Calculated properties

crystal; space group; case; functional; result; expt.
Cs1 I2 K2 O1 Rb1; I4mm; -; PBEsol; static dielectric constant 7.0; -
HfZr2TiN4; Pmm2; -; GAM; calculated band gap 0.00 eV; -
Br6 Ga1 Rh1; C2; -; rVV10; volume 27.5 Å³/atom; -
K2 O3 S1; P3̄m1; -; OFR2; formation energy -1.75 eV/atom; formation enthalpy -267.7 kcal/mol (291 K)
Heusler MnPd₂In; -; -0.75% (001) biaxial strain; LDA; "density of states within about 0.2 eV of the Fermi level 0.508 states/eV per atom; mean Fermi velocity 6.180 10⁵ m/s; spin polarisation near the Fermi level -26.43 %; largest spin moment on one atom 3.658 μB; energy relative to the unstrained cell 0.409 meV/atom; mean in-plane stress, positive in tension -0.302 GPa"; unstrained MnPd2In (cubic, Fm-3m): ordered moment 4.3 μB (for Mn, 4.2 K)
MnF3; Pm-3m; -; SevenNet-l3i5 (machine-learned potential); volume 14.8 Å³/atom; MnF3 (C2/c): volume 12.55 Å³/atom (diffraction)
Ge4 Mg1 O12 Zn3; C2; -; PBEsol; volume 11.1 Å³/atom; -
As2 Li2 Pb1 Sr1; P3̄m1; -; HSE06+BSE; median energy of the optical transitions 2.400 eV; -